Within r²SCAN+rVV10, AuMn2KP2 (I4mm) is found to have a ΔE_f of -0.57 eV/atom.
Al2LaSi2 (P-3m1) was studied in r²SCAN, where its ΔE_f equals -0.46 eV/atom.
Cd3Hg5Zr (I4mm) was studied in r²SCAN+rVV10, where its ΔE_f equals -0.04 eV/atom.
IrTe2 (Pa-3) was studied in r²SCAN, where its ΔE_f equals -0.25 eV/atom.
Ga3Si5P2 (R-3m) (NM calculation) was studied in r²SCAN, where its ΔE_f equals -0.18 eV/atom.
SnPb2TeSe2 (P-3m1) was studied in r²SCAN+rVV10, where its ΔE_f equals -0.52 eV/atom.
Within GGA-PBEsol, RuCaB (P4/nmm) is found to have a ΔE_f of -0.28 eV/atom.
CuTi4Ge (I422) was studied in r²SCAN, where its ΔE_f equals -0.31 eV/atom.
KGeBrCl2 (Pnma) was studied in r²SCAN+rVV10, where its ΔE_f equals -1.42 eV/atom.
TiSiTe (P4/nmm) was studied in r²SCAN, where its ΔE_f equals -0.68 eV/atom.
Within r²SCAN, Mo2Th2C3 (C2/m) is found to have a ΔE_f of -0.39 eV/atom.
KNaO (P-62m) was studied in r²SCAN, where its ΔE_f equals -1.20 eV/atom.
NbBiBa2O6 (Fm-3m) was studied in r²SCAN, where its ΔE_f equals -2.68 eV/atom.
Li5NaSb2 (R3m) was studied in r²SCAN, where its ΔE_f equals -0.64 eV/atom.
Within r²SCAN+rVV10, Cs2PdI6 (Fm-3m) is found to have a ΔE_f of -0.94 eV/atom.
Y2La3C (P63/mmc) was studied in r²SCAN, where its ΔE_f equals -0.18 eV/atom.
Within r²SCAN, LaAu5 (P6/mmm) is found to have a ΔE_f of -0.49 eV/atom.
Within r²SCAN+rVV10, BaSbSe2I (Pnma) is found to have a ΔE_f of -1.22 eV/atom.
K3GeO3(NH2) (P-1) was studied in r²SCAN, where its ΔE_f equals -1.36 eV/atom.
Within r²SCAN+rVV10, O3-CoLiO2 is found to have a ΔE_f of -1.79 eV/atom. When it is measured, the formation enthalpy is -678.1 kJ/mol (powder, 298 K, high-temperature oxide melt drop solution calorimetry).
Within r²SCAN, TcAgO2F4 (P-421m) is found to have a ΔE_f of -1.74 eV/atom.
LiHoIn2 (Fm-3m) was studied in r²SCAN, where its ΔE_f equals -0.48 eV/atom.
Within r²SCAN+D4, Nb2NF7 (Ima2) is found to have a ΔE_f of -2.97 eV/atom.
delafossite GaCuO2 was studied in HSE, where its ΔE_f equals -1.43 eV/atom.